| crystal | symmetry | case | theory | result | experiment |
|---|---|---|---|---|---|
| GeSi<sub>2</sub>O<sub>6</sub> | I-42m | - | r2SCAN | formation energy -2.56 eV atom⁻¹ | - |
| NaSbTeSe | R3m | - | HSE06+D3 | theoretical direct gap E<sub>g</sub>^dir 1.63 eV; ρ 5.51 g/cm³; energy above the lowest-energy combination of other phases 11 meV per atom | - |
| ReWB<sub>4</sub> | Pmm2 | - | r2SCAN | formation energy -0.37 eV atom⁻¹ | - |
| LaPd2Al2 | P4/nmm | - | r2SCAN | net spin moment 0.00 μ_B/atom | - |
| barium calcium manganese oxide (BaCaMn2O6) | P31c | - | r2SCAN | atomic volume 12.0 A^3/atom | - |
| TiNF | Pbcm | - | HSE06 | atomic volume 10.4 A^3/atom | - |
| InTaS2 | P3m1 | - | r2SCAN+rVV10 | net spin moment 0.00 μ_B/atom | - |
| SnMnO<sub>4</sub> | P2/c | - | r2SCAN+U | FM stabilisation energy against the most favourable competing order -2 meV per magnetic atom | - |
| Ta<sub>2</sub>NiO<sub>6</sub> | P4<sub>2</sub>/mnm | - | r2SCAN | bulk modulus B 210 GPa | - |
| VCrAsO<sub>6</sub> | P4<sub>2</sub>nm | - | r2SCAN | ρ 5.29 g/cm³; cohesive energy 5.21 eV atom⁻¹ | - |
| ReNiBiO<sub>6</sub> | P-1 | - | r2SCAN+U | atomic volume 15.3 A^3/atom | - |
| Zn<sub>2</sub>Ti<sub>3</sub>B<sub>5</sub> | Cmcm | - | PBE | ρ 5.35 g/cm³; energy above the lowest-energy combination of other phases 46 meV per atom; cohesive energy 5.72 eV atom⁻¹; density of states at the Fermi energy 0.27 per eV per atom | - |
| Cs2TlCuF6 | Cmmm | - | r2SCAN+rVV10 | theoretical E<sub>g</sub> 0.64 eV | - |
| RhLa | Fm-3m | - | r2SCAN | net spin moment 0.00 μ_B/atom | - |
| SiBCP | R3m | - | PBE | formation energy -0.27 eV atom⁻¹ | - |
| infinite-layer SrFeO2 | P4/mmm | j: 0.65, double counting: following, kelvin: 600 | PBEsol+DMFT at 600 K with J = 0.65 eV, paramagnetic | DMFT spectral gap in the paramagnetic state 0.8 eV; largest screened local moment along one axis from paramagnetic DMFT 3.8 Bohr magnetons; maximum DMFT instantaneous local moment √⟨m_z²⟩ 3.80 Bohr magnetons | - |
| rhombohedral FeF3 | R-3c | - | r2SCAN+U fit to orders, Monte Carlo | Néel temperature T<sub>N</sub> from a fit to the energies of magnetic orderings 376 K | Néel temperature = 363 K (FeF3 type) |
| CoRbF<sub>4</sub> | Cm | - | r2SCAN+U | atomic volume 14.8 A^3/atom | - |
| Ac<sub>2</sub>O<sub>5</sub>NI | Pc | spin polarisation off | r2SCAN+rVV10 | atomic volume 18.1 A^3/atom | - |
| ThCuRbS<sub>3</sub> | Cmcm | - | r2SCAN | ρ 5.00 g/cm³; energy above the lowest-energy combination of other phases -69 meV per atom; cohesive energy 4.94 eV atom⁻¹ | - |
| SrGeO2(OH)2 | Fdd2 | - | r2SCAN+rVV10 | atomic volume 11.4 A^3/atom | - |
| sodalite-type LaB<sub>3</sub>C<sub>3</sub> | - | - | PBE | formation energy -0.09 eV atom⁻¹ | - |
| CdLuCsTe<sub>3</sub> | Cmcm | - | r2SCAN | atomic volume 37.6 A^3/atom | volume = 36.40 Å³/atom (293 K, diffraction) |
| Si<sub>3</sub>As<sub>4</sub>S<sub>12</sub> | P-43m | - | r2SCAN | net spin moment 0.00 μ_B/atom | - |